First-principles data

| formula | space group | system | measured | theory | remark | result |
|---|---|---|---|---|---|---|
| ordered Hf0.25Ti0.25Zr0.5S2 | C2, monoclinic | - | - | LC-ωPBE | doubtful: it includes the strain energy of another functional's geometry | enthalpy of mixing ΔH_mix from the C2/c end members HfZrS4 and TiZrS4 6.160 meV/atom |
| BaNi3Zn2 | P6/mmm | neutral Ba vacancy, 36-atom cell | - | DFT-r2SCAN | - | DOS within ~0.4 eV of E_F 0.540 states/eV per atom |
| SrCl4 (100) | P-1, triclinic | film 15.3 angstroms in thickness | - | TASK | - | ionization potential (IP) 7.7 eV |
| Ta6VFe (100) | I4/mmm, tetragonal | film 6.7 angstroms in thickness | - | DFT-r2SCAN | - | surface energy 2.7 J/m^2 |
| Pd2S3 | Pmmn, orthorhombic | two-dimensional (2D) nanosheet, 1L | - | rVV10 | - | cleavage energy 0.3 J/m^2 |
| CoAl3 (100) | P42/mnm, tetragonal | film 6.2 angstroms in thickness | - | DFT-PBEsol | - | vacuum work function 4.3 eV |
| Rb2NaHgF6 | I4/m, tetragonal | - | - | PET-MAD-S 1.6 (machine-learned potential) | - | c44 14.96 GPa; Poisson's ratio ν_H in the Hill approximation 0.316; polycrystalline longitudinal sound velocity 3.600 km/s; isotropic aggregate V_S 1.867 km/s; Debye temperature from elastic constants 242.6 K |
| MgCdGe | F-43m, cubic | - | - | DFT-HSE06 | doubtful: it includes the strain energy of another functional's geometry | enthalpy of mixing ΔH_mix from the Fm-3m end members Mg2Ge and Cd2Ge -17.62 meV/atom |
| PdAl4Si | R-3m | Ge substituting for Al (4-fold site), 1 in 16 | - | DFT-r2SCAN | doubtful | substitutional energy 0.5 eV |
| Fe2Ni7 | P-62m, hexagonal | neutral Fe vacancy, periodic cell with 27 atoms | - | PBEsol+DMFT | - | largest long-lived d-shell local moment in the paramagnetic state 2.644 μ_B; largest equal-time local magnetic moment of any d shell 2.835 μ_B |
| ordered GaP0.375As0.625 | R3m, rhombohedral | neutral As vacancy (site 3 of 5), periodic cell with 48 atoms | - | HISS | - | theoretical max. energy gap near E_F 0.337 eV; theoretical E_LUMO − E_HOMO 0.000 eV |
| Au2SnSb (11-20) | R3m, rhombohedral | film 10.3 angstroms in thickness | - | DFT-r2SCAN | - | surface energy 0.4 J/m^2 |
| HfZrMoN3 | P63mc | Sn substituting for Mo, 1 in 8 | - | r2SCAN+SOC | - | DOS within ~0.4 eV of E_F 0.446 states/eV per atom |
| Ti4Mo | P21/m | - | - | DFT-HSE06 | - | DOS within ~0.2 eV of E_F 0.703 states/eV per atom |
| ZnCN2 | R-3m | - | ZnCN2 (I-42d): volume 13.16 Å³/atom (293 K, diffraction) | PET-MAD-S 1.6+D3(BJ) (machine-learned potential) | - | atomic volume 10 Å³/atom |
| LaZr2Ga2 (100) | I4/mmm, tetragonal | film 4.3 angstroms in thickness | - | DFT-HSE06 | - | DOS within ~0.2 eV of E_F 1.322 states/eV per atom |